Calculations on Th3YSi8 in P-4m2 with DFT (PBEsol) yield a formation energy of -0.66 eV/atom.
With Boltzmann equation in r2SCAN+U, with Al's mass set to 69.7, we obtain for CoAlB2O6 in R-3 (temperature: 300, grain: 20, mass of: Al, mass: 69.7) a mean lattice thermal conductivity in grains of 20 nm at 300 K by the Boltzmann equation in r2SCAN+U, with one element's mass changed of 9.33 W/(m K).
With DFT (r2SCAN), we obtain for indium nitride (InN) in P63mc a density of 6.85 g/cm³, an energy above competing phases of 9 meV/atom, a cohesive energy of 3.68 eV/atom and a states at Fermi level of 0.00 per eV per atom. Experimentally, InN (wurtzite, P63mc) has a density of 6.88 g/cm³ (300 K) and a cohesive energy of 3.99 eV per atom.
With DFT (r2SCAN), we obtain for Mg7Sr6Na5 in P-3m1 a density of 2.10 g/cm³, an energy above competing phases of 35 meV/atom, a cohesive energy of 1.59 eV/atom and a states at Fermi level of 0.75 per eV per atom.
With DFT (r2SCAN), we obtain for InScCdO4 in Pnma a volume of 12.1 Å³/atom.
Calculations on a Sc3GeB(310) slab in Pm-3m with DFT (r2SCAN) yield a surface energy of 1.56 J/m2.
Calculations on ZnCo2O4 in P4122 with DFT (r2SCAN) (remark: without scattering by spins) yield a lattice thermal conductivity along a at 300 K by the Boltzmann equation in r2SCAN of 15.02 W/(m K), a lattice thermal conductivity along b at 300 K by the Boltzmann equation in r2SCAN of 15.02 W/(m K), a lattice thermal conductivity along c at 300 K by the Boltzmann equation in r2SCAN of 16.33 W/(m K), a mean lattice thermal conductivity with one isotope of each element at 300 K by the Boltzmann equation in r2SCAN of 15.63 W/(m K) and a lattice thermal conductivity in its best direction at 300 K by the Boltzmann equation in r2SCAN of 16.33 W/(m K).
With r2SCAN, Reuss's bound at 300 K, we obtain for La3Si6N11 in P4bm a Reuss bulk modulus at 300 K by r2SCAN of 158.4 GPa.
With DFT (r2SCAN), we obtain for a ZnCdGe2AsP3(31-1) slab in P1 a surface energy of 0.77 J/m2.
Calculations on Co3ZrGe2 in C2/m with r2SCAN+DMFT at 600 K with a fixed double counting, paramagnetic, with an assumed rate for phonons (remark: with mostly assumed scattering) yield a resistivity at 600 K by DMFT of 141 μΩ cm and a paramagnet's Seebeck coefficient at 600 K by DMFT of 0.0 μV/K.
With Boltzmann equation in PET-MAD, on a structure that the potential relaxed and DFT didn't, we obtain for Ga4InN5 in R3m (temperature: 300) a mean lattice thermal conductivity at 300 K by the Boltzmann equation in a learned potential of 80.54 W/(m K), a lattice thermal conductivity in its best direction at 300 K by the Boltzmann equation in a learned potential of 98.31 W/(m K), a lattice thermal conductivity in its worst direction at 300 K by the Boltzmann equation in a learned potential of 44.98 W/(m K), a ratio of the best direction's lattice thermal conductivity to the worst's at 300 K by the Boltzmann equation in a learned potential of 2.19, a mean lattice thermal conductivity with one isotope of each element at 300 K by the Boltzmann equation in a learned potential of 92.99 W/(m K) and a mean width of the phonons, as a share of their frequency, at 300 K by the Boltzmann equation in a learned potential of 0.30 %. Experimentally, Ga4InN5 (alloy, P63mc) has a thermal conductivity of 4.7 W/(m K) (film, doped, 125 nm, along c, 295 K, time-domain thermoreflectance).
Calculations on BiPb2In in P4/mmm with r2SCAN+rVV10 yield a density of 10.27 g/cm³, an energy above competing phases of 48 meV/atom, a cohesive energy of 2.82 eV/atom and a states at Fermi level of 0.39 per eV per atom.
Calculations on β-mercury with vdW-DF-cx yield a volume of 24.6 Å³/atom. Experiment gives Hg (P21/c) a volume of 45.13 Å³/atom (diffraction).
Calculations on Cr12O17S in C2 with r2SCAN+U yield a largest atomic moment of 2.42 μB, a magnetisation of 0.00 T and a lead of parallel spins over the best other order of -42 meV per magnetic atom.
Calculations on CuAgO2 in C2/m with r2SCAN+U yield a shear modulus of 18 GPa and a Young's modulus of 50 GPa.
Calculations on an InLu3O6(21-31) slab in R-3 with DFT (r2SCAN) yield a surface energy of 1.42 J/m2.
Calculations on Cs5NiO6 in P1 with r2SCAN+U yield a shear modulus of 9 GPa and a Young's modulus of 25 GPa.
Calculations on In2TlSe4 in Fd-3m with DFT (r2SCAN) yield a volume of 29.0 Å³/atom.
With DFT (r2SCAN), we obtain for zircon scandium vanadate a density of 3.78 g/cm³, an energy above competing phases of -55 meV/atom and a cohesive energy of 6.48 eV/atom. When it is measured, the density is 3600 kg/m³.
Calculations on AgPd2Ir in R-3m with DFT (r2SCAN) yield a net magnetic moment of 0.00 μB/atom.
Calculations on SbOCl in R-3 with r2SCAN+rVV10 yield a volume of 23.9 Å³/atom. In the lab, SbOCl (P21/c) shows a volume of 22.66 Å³/atom (diffraction).
Calculations on Dy2Ni9Ga8 in R-3m with DFT (r2SCAN) yield a volume of 13.7 Å³/atom.
Calculations on a CuSF(1-10) slab in P-1 with DFT (r2SCAN) yield a work function of 5.44 eV.
With DFT (r2SCAN), we obtain for Cu2HfSc in Fm-3m a net magnetic moment of 0.00 μB/atom.
With Boltzmann equation in PET-MAD, on a structure that the potential relaxed and DFT didn't, we obtain for Sc2Cu3TlS5 in Cmcm (temperature: 300) a share of the lattice thermal conductivity that is tunnelling between modes at 300 K by the Boltzmann equation in a learned potential of 21.86 %, a share of the heat-carrying phonons' scattering that is by four-phonon collisions at 300 K by the Boltzmann equation in a learned potential of 10.1 %, a free path beyond which half of the heat is carried at 300 K by the Boltzmann equation in a learned potential of 14.1 nm, a lattice thermal conductivity along a at 300 K by the Boltzmann equation in a learned potential of 1.61 W/(m K), a lattice thermal conductivity along b at 300 K by the Boltzmann equation in a learned potential of 0.72 W/(m K) and a lattice thermal conductivity along c at 300 K by the Boltzmann equation in a learned potential of 1.17 W/(m K).
With DFT (r2SCAN), we obtain for Ni4SiP7 in R3 a net magnetic moment of 0.00 μB/atom.
With DFT (r2SCAN), we obtain for the (10-12) surface of InAlO3 in P63/mmc a surface energy of 1.46 J/m2.
With DFT (r2SCAN), we obtain for AgCaI3 in C2/m a density of 4.49 g/cm³, an energy above competing phases of 20 meV/atom and a cohesive energy of 2.97 eV/atom.
With DFT (r2SCAN), we obtain for the (101) surface of Fe2Ni in I4/mmm a surface energy of 2.32 J/m2.
With r2SCAN+rVV10, we obtain for V7SbO20 in P4/n a net magnetic moment of 0.00 μB/atom.
With DFT (r2SCAN), we obtain for Be3Mn in P63/mmc a volume of 9.0 Å³/atom.
Calculations on BeSiS3 in I-42d (temperature: 300) with Boltzmann equation in r2SCAN+rVV10 yield a mean lattice thermal conductivity in r2SCAN with dispersion forces at 300 K of 19.3 W/(m K), a lattice thermal conductivity in its worst direction at 300 K by the Boltzmann equation in r2SCAN of 19.25 W/(m K), a ratio of the best direction's lattice thermal conductivity to the worst's at 300 K by the Boltzmann equation in r2SCAN of 1.00, a mean width of the phonons, as a share of their frequency, at 300 K by the Boltzmann equation in r2SCAN of 0.48 % and a share of the lattice thermal conductivity that is tunnelling between modes at 300 K by the Boltzmann equation in r2SCAN of 1.68 %.